DFT results

Zn3Ge3N2 in P1; the learned potential PET-MAD, at its own relaxed structure and not DFT's; mean atomic volume of the MLFF-optimized structure 14.88 Å^3/atom; MLFF-predicted E_form after MLFF relaxation -0.029 eV/atom; machine-learned force field energy above the hull of competing phases at MLFF-optimised geometries 144 meV per atom
Ba3Zn2P4 in C2/m; the learned potential PET-MAD, at its own relaxed structure and not DFT's; mean atomic volume of the MLFF-optimized structure 26.66 Å^3/atom; MLFF-predicted E_form after MLFF relaxation -0.969 eV/atom; machine-learned force field energy above the hull of competing phases at MLFF-optimised geometries 81 meV per atom
SrScCoRuAg in Pm; the learned potential PET-OMATPES, at its own relaxed structure and not DFT's; mean atomic volume of the MLFF-optimized structure 22.08 Å^3/atom; MLFF-predicted E_form after MLFF relaxation -0.230 eV/atom; machine-learned force field energy above the hull of competing phases at MLFF-optimised geometries 109 meV per atom
HfTaN3 in C2/m; the learned potential PET-MAD, at its own relaxed structure and not DFT's; mean atomic volume of the MLFF-optimized structure 13.40 Å^3/atom; MLFF-predicted E_form after MLFF relaxation -1.494 eV/atom; machine-learned force field energy above the hull of competing phases at MLFF-optimised geometries 69 meV per atom
Ni3AlAs2 in P63/mmc; the learned potential PET-OMATPES, at its own relaxed structure and not DFT's; mean atomic volume of the MLFF-optimized structure 13.86 Å^3/atom; MLFF-predicted E_form after MLFF relaxation -0.338 eV/atom; machine-learned force field energy above the hull of competing phases at MLFF-optimised geometries 92 meV per atom
MgInZrN3 in Cmcm; the learned potential PET-MAD, at its own relaxed structure and not DFT's; mean atomic volume of the MLFF-optimized structure 15.99 Å^3/atom; MLFF-predicted E_form after MLFF relaxation -0.418 eV/atom; machine-learned force field energy above the hull of competing phases at MLFF-optimised geometries 706 meV per atom
silver selenite in P-1; the learned potential PET-MAD, at its own relaxed structure and not DFT's; mean atomic volume of the MLFF-optimized structure 15.13 Å^3/atom; MLFF-predicted E_form after MLFF relaxation -0.533 eV/atom; machine-learned force field energy above the hull of competing phases at MLFF-optimised geometries 24 meV per atom [expt.: Ag2SeO3 (P21/c): volume 14.53 Å³/atom (diffraction), formation enthalpy -365.44 kJ/mol]
Ba2Sr2BeO5 in C2221; the learned potential PET-MAD, at its own relaxed structure and not DFT's; mean atomic volume of the MLFF-optimized structure 17.29 Å^3/atom; MLFF-predicted E_form after MLFF relaxation -2.865 eV/atom; machine-learned force field energy above the hull of competing phases at MLFF-optimised geometries 79 meV per atom